Calculated properties

titanium orthosilicate (Cmmm) by PBE+U (remark: without LO-TO splitting) => maximum zone-center phonon frequency (no LO-TO splitting) 824 cm^-1
ordered Zr0.5Ti0.5O2 (I-4m2), under biaxial strain of +1.5% in the (001) plane by PBE (remark: without LO-TO splitting) => maximum zone-center phonon frequency (no LO-TO splitting) 604 cm^-1 [measured: unstrained Zr0.5Ti0.5O2 (alloy, Pbcn): highest zone-centre phonon 799 cm⁻¹ (Raman spectroscopy)]
TaTe2, sheet by LDA (remark: without LO-TO splitting) => maximum zone-center phonon frequency (no LO-TO splitting) 224 cm^-1
NiCoNb2 (Pmmm) by PET-OMat-S (machine-learned potential) (remark: without LO-TO splitting) => maximum zone-center phonon frequency (no LO-TO splitting) 264 cm^-1
zirconium(IV) sulfide, sheet, at the lattice parameters of ZrSe2 by PBE (remark: without LO-TO splitting) => maximum zone-center phonon frequency (no LO-TO splitting) 308 cm^-1
tetragonal strontium dicarbide (I4/mmm), -3% [110] uniaxial strain by PET-OMAD-S (machine-learned potential) (remark: without LO-TO splitting) => maximum zone-center phonon frequency (no LO-TO splitting) 1855 cm^-1 [measured: unstrained SrC2 (I4/mmm): highest zone-centre phonon 1847 cm⁻¹ (powder, Raman)]
Zr2N2O (P21/m), under biaxial strain of +1.5% in the (001) plane by PBE (remark: without LO-TO splitting) => maximum zone-center phonon frequency (no LO-TO splitting) 655 cm^-1
ordered InGa0.5Al0.5S3 (R3) by PBEsol (remark: without LO-TO splitting) => maximum zone-center phonon frequency (no LO-TO splitting) 361 cm^-1
ZnPbSe2 (R-3m), under biaxial strain of -3.6% in the (0001) plane by revPBE+D3(BJ) (remark: without LO-TO splitting) => maximum zone-center phonon frequency (no LO-TO splitting) 175 cm^-1
AlScYN3 (P3m1) by PET-OMAD-S (machine-learned potential) (remark: without LO-TO splitting) => maximum zone-center phonon frequency (no LO-TO splitting) 675 cm^-1
CuLiO2 (C2/m) by PBEsol (remark: without LO-TO splitting) => maximum zone-center phonon frequency (no LO-TO splitting) 642 cm^-1
FeIrMn6N2 (Fm-3m) by SevenNet-l3i5 (machine-learned potential) (remark: without LO-TO splitting) => maximum zone-center phonon frequency (no LO-TO splitting) 601 cm^-1
H4NF (P63mc) by PBE (remark: without LO-TO splitting) => maximum zone-center phonon frequency (no LO-TO splitting) 3084 cm^-1 [measured: highest zone-centre phonon 2876 cm⁻¹ (powder, Raman spectroscopy)]
strontium titanium oxide (P4mm) by revPBE (remark: without LO-TO splitting) => maximum zone-center phonon frequency (no LO-TO splitting) 563 cm^-1 [measured: SrTiO3 (cubic perovskite, Pm-3m): highest zone-centre phonon 544 cm⁻¹ (single crystal, 300 K, infrared ellipsometry)]
K2PdC2 (P-3m1), -1.5% biaxial strain in the (10-10) plane by PBEsol (remark: without LO-TO splitting) => maximum zone-center phonon frequency (no LO-TO splitting) 1872 cm^-1 [measured: unstrained K2PdC2 (P-3m1): highest zone-centre phonon 1850 cm⁻¹ (powder, Raman)]
delafossite CuInO2 (R-3m), -3% uniaxial strain along [0001] by PBE (remark: without LO-TO splitting) => maximum zone-center phonon frequency (no LO-TO splitting) 657 cm^-1 [measured: unstrained CuInO2 (3-layer polytype, R-3m): highest zone-centre phonon 678 cm⁻¹ (powder, Raman)]
B1 strontium monotelluride by rSCAN (remark: without LO-TO splitting) => maximum zone-center phonon frequency (no LO-TO splitting) 117 cm^-1
Y3ScMg4 (Im-3m) by PET-OMat-S (machine-learned potential) (remark: without LO-TO splitting) => maximum zone-center phonon frequency (no LO-TO splitting) 230 cm^-1
barium indium niobate (P4/mmm), under biaxial strain of +3% in the (001) plane by PBEsol (remark: without LO-TO splitting) => maximum zone-center phonon frequency (no LO-TO splitting) 772 cm^-1
CuPt-ordered Ga0.5Al0.5As, -3% [1-100] uniaxial strain by PET-OMat-S (machine-learned potential) (remark: without LO-TO splitting) => maximum zone-center phonon frequency (no LO-TO splitting) 356 cm^-1
Ir4InAgO8 (F-43m) by SevenNet-0 (machine-learned potential) (remark: without LO-TO splitting) => maximum zone-center phonon frequency (no LO-TO splitting) 523 cm^-1
PtCo (Imm2) by MACE-MPA-0 (machine-learned potential) (remark: without LO-TO splitting) => maximum zone-center phonon frequency (no LO-TO splitting) 212 cm^-1
GeSi3 (P3m1) by r²SCAN (remark: without LO-TO splitting) => maximum zone-center phonon frequency (no LO-TO splitting) 498 cm^-1 [measured: Si0.75Ge0.25 (diamond-type random alloy, Fd-3m): highest zone-centre phonon 502 cm⁻¹ (film, 300 K, Raman scattering)]
Al2NP (P4/mmm) by PBEsol (remark: without LO-TO splitting) => maximum zone-center phonon frequency (no LO-TO splitting) 546 cm^-1